Simulation summary

RuVO4 (Cmmm, no. 65)
functional: PBEsol
cell volume per atom: 10 A^3/atom

NiSe6Br2 (P-1, no. 2)
functional: rVV10
cell volume per atom: 27 A^3/atom

Hf3NbC2N2 (Pmm2)
functional: optB88-vdW
cell volume per atom: 12 A^3/atom

GeSi7 (P-4m2), -4.5% uniaxial strain along [001]
functional: PBEsol
cell volume per atom: 20 A^3/atom

Ag2CdGeS4 (I-4), +1.5% biaxial strain in the (001) plane
functional: MACE-MPA-0 (machine-learned potential)
cell volume per atom: 24 A^3/atom

ordered Ba0.5Sr0.5LuSe3 (Cm, no. 8)
functional: MACE-MPA-0+D3(BJ) (machine-learned potential)
cell volume per atom: 30 A^3/atom

Cd3SeSTe (C222_1, no. 20)
functional: r2SCAN+D4
cell volume per atom: 29 A^3/atom

CuPtTe4 (P2/m, no. 10)
functional: PBEsol
cell volume per atom: 24 A^3/atom

ScLuB2O6 (R-3, no. 148)
functional: PBEsol
cell volume per atom: 11 A^3/atom

Ga2InZr6N3 (C2/m, no. 12)
functional: r2SCAN+rVV10
cell volume per atom: 16 A^3/atom

Al5Sn (Cmmm)
functional: r2SCAN+D3(BJ)
cell volume per atom: 17 A^3/atom

NiTe (Cmcm, no. 63)
functional: HISS+SOC
cell volume per atom: 19 A^3/atom
expt.: NiTe (P63/mmc): volume 18.45 Å³/atom (diffraction)

ordered Sr0.5Ca0.5IrFeSi2 (C222, no. 21)
functional: PET-OMat-S (machine-learned potential)
cell volume per atom: 17 A^3/atom

IrB2 (Pmmn, no. 59)
functional: rMS-RPBEl
cell volume per atom: 10 A^3/atom

Ti2CuSb2P (Cm, no. 8)
functional: HSE06
cell volume per atom: 18 A^3/atom

scheelite-type VLuO4
functional: PET-OMAD-S (machine-learned potential)
cell volume per atom: 11 A^3/atom
expt.: VLuO4 (I41/amd): volume 12.80 Å³/atom (298 K, diffraction)

Ni2PdCoN (P4/mmm, no. 123)
functional: MACE-MPA-0 (machine-learned potential)
remark: not the ground state
cell volume per atom: 11 A^3/atom

Al3GaN3P (Amm2, no. 38)
functional: AM05
cell volume per atom: 13 A^3/atom

NbAu4 (I4/m), -1.6% uniaxial strain along [001]
functional: r²SCAN
cell volume per atom: 17 A^3/atom

Zn3Cd4S5Te2 (R3m, no. 160), biaxially strained by +0.5% in the (0001) plane
functional: Stillinger-Weber (force field)
cell volume per atom: 25 A^3/atom

L12 Ni3Ge
functional: LAK
cell volume per atom: 12 A^3/atom

ordered TiPtCuIn0.5Al0.5 (P-4m2, no. 115)
functional: HSE06
cell volume per atom: 15 A^3/atom

Ga3ZnSc3Ge2 (P-62m, no. 189)
functional: AM05
cell volume per atom: 17 A^3/atom

ordered Sn0.4Si0.4Ge0.2 (R3m, no. 160), -0.8% uniaxial strain parallel to [0001]
functional: r²SCAN
cell volume per atom: 26 A^3/atom